First-principles data

1. rhombohedral BaIr (space group R-3m): BEEF-vdW atomic volume 38.4 A^3/atom
2. tetragonal ordered HgGe₀.₅Si₀.₅Bi₂ (space group I-4): DFT (PBEsol) atomic volume 33.9 A^3/atom
3. orthorhombic Si₅C (space group Imm2), P = 3 GPa: HSE06 hybrid DFT atomic volume 15.9 A^3/atom
4. Zr2SSeTe2 (space group P3m1), at 0.5 GPa: HSE06+D3(BJ) atomic volume 25.0 A^3/atom
5. trigonal TiMoNi₂Zn₂ (space group P-3m1): HSEsol+SOC atomic volume 12.6 A^3/atom
6. MoCl6 (space group P-31m), at 1 GPa: r2SCAN+D3(BJ) atomic volume 23.4 A^3/atom
7. orthorhombic ordered ZnSe₀.₂₅S₀.₅Te₀.₂₅ (space group Pmm2): BEEF-vdW (remark: doubtful: it relaxed to a cell whose proportions differ from the given one's by over 8%) atomic volume 25.4 A^3/atom
8. hexagonal Zr₃Ti₃Al₂Si (space group P-62m): DFT (PBEsol) atomic volume 18.2 A^3/atom
9. tetragonal AgMg₂AlS₄ (space group I-42m): HSE06 hybrid DFT atomic volume 22.0 A^3/atom
10. tetragonal Cs₂NiF₅ (space group P4/mmm): r2SCAN meta-GGA atomic volume 20.8 A^3/atom
11. Cu3Si (space group P63/mmc): r2SCAN+rVV10 atomic volume 11.6 A^3/atom
12. SrCaAuSb (space group F-43m), +1.5% uniaxial strain along [100]: r2SCAN+rVV10 atomic volume 28.3 A^3/atom
13. orthorhombic Zr₂VB₄ (space group Immm), (001)-plane biaxial strain: -2.4%: r2SCAN meta-GGA atomic volume 10.8 A^3/atom
14. tetragonal molybdenum disulphide (space group P4₂/mnm): HSE06 hybrid DFT atomic volume 17.9 A^3/atom [experiment: MoS2 (R3m): volume = 17.61 Å³/atom (diffraction)]
15. rhombohedral Y₃ScO₆ (space group R-3), uniaxial [11-20] strain of -2%: r2SCAN meta-GGA atomic volume 14.0 A^3/atom
16. trigonal CsKZrF₆ (space group P312): r2SCAN+D3(BJ) atomic volume 22.6 A^3/atom
17. Ba2ZnP2 (space group Ibam): HSE06 hybrid DFT atomic volume 28.6 A^3/atom
18. orthorhombic ordered Ba₀.₂₅Sr₀.₅Ca₀.₂₅Te (space group Cmmm): r2SCAN meta-GGA atomic volume 37.8 A^3/atom
19. monoclinic ScRhAu₄ (space group C2/m): DFT-LDA atomic volume 16.2 A^3/atom
20. tetragonal ordered Sr₀.₂₅Ca₀.₇₅S (space group P4/mmm), uniaxial [110] strain of -1.5%: r2SCAN meta-GGA atomic volume 24.0 A^3/atom
21. cubic BaPt₄Ga (space group F-43m): r2SCAN meta-GGA atomic volume 19.3 A^3/atom
22. V2MnRu2Ir (space group I4/mmm): r2SCAN meta-GGA (remark: not the ground state) atomic volume 13.7 A^3/atom
23. cubic ZrRuNiZn (space group F-43m): HSE06 hybrid DFT atomic volume 14.6 A^3/atom
24. tetragonal ordered Ge₀.₂Si₀.₈C (space group I-4m2): PET-MAD-S 1.6+D3(BJ) (machine-learned potential) atomic volume 10.5 A^3/atom
25. hexagonal BaMgAu (space group P-6m2): DFT-LDA atomic volume 28.6 A^3/atom
26. hexagonal KIF₂ (space group P6₃/mmc): HSE06 hybrid DFT atomic volume 26.7 A^3/atom
27. SrTaN2 (space group R-3m): r2SCAN+D3(BJ) atomic volume 13.0 A^3/atom
28. rhombohedral TaTiCN (space group R3m): r2SCAN meta-GGA atomic volume 10.4 A^3/atom
29. rhombohedral Te₂As₂S (space group R-3m), P = 4 GPa: rev-vdW-DF2 atomic volume 23.6 A^3/atom
30. orthorhombic ordered In₀.₂₅Al₀.₇₅P (space group Amm2), P = 6 GPa: vdW-DF3-opt2 atomic volume 20.4 A^3/atom
31. FeGaAl (space group I4mm): MACE-MPA-0 (machine-learned potential) atomic volume 12.8 A^3/atom
32. Mg2Mn2S3Se (space group R3m): PET-OMat-S (machine-learned potential) (remark: not the ground state) atomic volume 23.5 A^3/atom